{"formula": "BaAg2S2", "sg": "P-3m1", "xc": "r2SCAN", "volume [Å³ per atom]": 24.1, "expt.": "volume = 23.97 Å³/atom (diffraction)"}